DFT results

| Crystal | Space group | System | Functional | Remark | Calculated direct band gap [eV] | measured |
|---|---|---|---|---|---|---|
| ferberite (ferrous tungstate) | - | on the r2SCAN+U structure | PBE0 | - | 3.08 | - |
| CaP2Zn2 | P-3m1, No. 164 | on the r2SCAN structure | DD-r2SCANH with spin-orbit coupling | - | 1.98 | - |
| PbAlO(BO3) | Pnma | - | HSE06+D3 | - | 4.00 | - |
| Ba(IO3)2·H2O | C2/c, No. 15 | - | HSEsol | - | 5.26 | - |
| delafossite LaCuO2 | R-3m | - | BLYP | - | 2.69 | - |
| orpiment (As2S3) | P21/c | - | revTPSS | - | 2.18 | As2S3 (phase not stated): smallest direct gap = 2.9 eV (single crystal, 10 K, strong direct-transition edge, optical absorption) |
| rocksalt europous oxide | - | - | r2SCAN0 | - | 1.32 | band gap = 1.12 eV (between 4f and 5d states) |
| sodium wolframate (Na2WO4) | Fd-3m, No. 227 | - | HSEsol | - | 6.69 | - |
| Ca12Al14O33 | I-4 | on the r2SCAN structure | an optimally tuned hybrid | - | 4.42 | Ca12Al14O33 (I-43d): band gap = 7.0 eV (stoichiometric insulating C12A7, approximate) |
| Ca2H2Mg5O24Si8 | C2/m, No. 12 | - | HSEsol | - | 6.88 | - |
| Ag7AsS6 | P213 | on the r2SCAN structure | PBEsol-1/2 | - | 1.27 | - |
| β-germanium disulphide | P21/c, No. 14 | on the r2SCAN+rVV10 structure | B3LYP | it relaxed far from the starting structure | 3.79 | - |
| monoclinic thallium gallium selenide | - | on the r2SCAN+rVV10 structure | B3LYP | it relaxed far from the starting structure | 2.33 | - |
| cubic SrF2 | Fm-3m | on the r2SCAN structure | QSGW | - | 13.51 | - |
| O21Se6Sr4V2 | Fdd2, No. 43 | - | r2SCAN0 | - | 5.24 | band gap = 2.66 eV (powder, UV-vis diffuse reflectance) |
| Na2Mg(CO3)2 | R-3 | - | DFT-HSE06 | - | 6.71 | - |
| Pb3Bi(PO4)3 | Cc | - | HSE06+D3 | - | 5.18 | - |
| Cs2Ge3MgSe8 | P212121, No. 19 | on the r2SCAN+rVV10 structure | r2SCAN0 | - | 3.36 | band gap = 2.04 eV (orthorhombic) |
| wurtzite-stannite copper cadmium germanium sulfide | - | - | PBE+D3 | - | 0.46 | band gap = 2.05 eV (orthorhombic wurtzite-like, quoted from earlier experiment) |
| SrTa2O6 | Pnma | on the r2SCAN structure | PBE0 | - | 5.62 | band gap = 4.4 eV (orthorhombic) |
| pyrite-type osmium(IV) sulfide | - | - | r2SCANh | - | 1.22 | - |
| BaS2Sn | P21/c, No. 14 | on the r2SCAN+rVV10 structure | G₀W₀@r2SCAN | - | 2.95 | band gap = 2.4 eV (monoclinic) |
| lacunar spinel GaMo4S8 | F-43m, No. 216 | - | PBE0 | - | 1.59 | - |
| antifluorite sodium monosulfide | - | - | DFT-PBE | - | 2.44 | - |